First-principles data

| Formula | Theory | Mean atomic volume [Å³/atom] | expt. |
|---|---|---|---|
| 1T-PdS2 | r²SCAN+D3(BJ) | 17.4 | PdS2 (Pbca): volume = 18.99 Å³/atom (diffraction) |